Simulation summary

[DFT (PBEsol)] Sr2TiSnO6 (I4/m), (100) surface, 11.3 Å film: electron affinity (EA) = 3.80 eV
[HSE06 hybrid DFT] theta-Al2O3(100) surface, film thickness 17.4 Å: electron affinity (EA) = 2.08 eV [measured: Al2O3 (amorphous): electron affinity 3 eV]
[r2SCAN meta-GGA] SnSSe(110) surface (I4_1md), film thickness 7.9 Å: electron affinity (EA) = 5.01 eV
[r²SCAN+rVV10] HfO2, thin film exposing the (100) face, approx. thickness 10 Å, Se instead of the outermost O: electron affinity (EA) = 5.02 eV
[PBE0@PBE] ordered Sn0.5Ge0.5Bi2Te4 (C2/m), freestanding sheet, thickness of 2 layers: electron affinity (EA) = 3.93 eV
[DFT (PBEsol)] alpha-Li2O(111) surface, film thickness 10.6 Å: electron affinity (EA) = 0.91 eV
[revPBE] ordered PbSe0.6Te0.4(100) surface (C2/m), film thickness 19.4 Å: electron affinity (EA) = 3.74 eV
[DFT (PBE)] Li3Sb (Fm-3m), (110) surface, 11.5 Å film: electron affinity (EA) = 3.07 eV [measured: Li3Sb (hexagonal, P63/mmc): electron affinity 2.9 eV (n-type)]
[HSE06@PBE] ordered Ga0.5Al0.5P0.75As0.25(010) surface (Cm), film thickness 7.9 Å: electron affinity (EA) = 3.91 eV
[r2SCAN meta-GGA] antifluorite Mg2Sn (Fm-3m), (110) surface, 9.5 Å film: electron affinity (EA) = 3.31 eV
[DFT-LDA] PbF2(111) surface (Fm-3m), film thickness 6.9 Å: electron affinity (EA) = 2.56 eV
[HSE06@PBE] ordered GaSe0.5S0.5, freestanding sheet (remark: doubtful): electron affinity (EA) = 3.56 eV
[DFT (PBEsol)] Ga3AsSb2(010) surface (Imm2), film thickness 19.0 Å: electron affinity (EA) = 4.27 eV
[HSE06 hybrid DFT] ordered Hg0.8Zn0.2Te(11-20) surface (R3m), film thickness 6.8 Å: electron affinity (EA) = 3.90 eV
[HSE06@PBE] MgZnO2 (Pmc21), (010) surface, 11.2 Å film: electron affinity (EA) = 3.16 eV
[DFT (PBEsol)] GaGdO3(001) surface (C2/m), film thickness 11.6 Å: electron affinity (EA) = 4.78 eV
[HSE06 hybrid DFT] 4H-SnSe2 (P63mc), sheet, 1 layer: electron affinity (EA) = 5.08 eV [measured: SnSe2 (P-3m1): electron affinity 5.18 eV (n-type)]
[HSE06@PBE] wurtzite ZnTe (P63mc), (10-10) surface, 7.4 Å film: electron affinity (EA) = 3.04 eV [measured: ZnTe (cubic, F-43m): electron affinity 3.53 eV (298 K)]
[r2SCAN meta-GGA] MgZn4O5 (I-4), (100) surface, 14.4 Å film: electron affinity (EA) = 4.59 eV [measured: Zn0.8Mg0.2O (P63mc): electron affinity 3.7 eV (film, UPS and UV-vis Tauc gap)]
[HSE06@PBE] layered α-AlLiO2(11-20) surface, film thickness 8.5 Å: electron affinity (EA) = 2.01 eV
[r2SCAN meta-GGA] ordered In0.5Ga0.5S0.5Se0.5, freestanding sheet (remark: doubtful): electron affinity (EA) = 3.86 eV
[optB88-vdW] HfAlN2F(11-20) surface (P-6m2), film thickness 11.6 Å: electron affinity (EA) = 3.75 eV
[WC] ScBi2SbTe6 (Cm), sheet, 2 layers (remark: doubtful): electron affinity (EA) = 3.78 eV
[DFT (PBEsol)] Y3AlN4 (R-3m), (11-20) surface, 5.0 Å film: electron affinity (EA) = 2.90 eV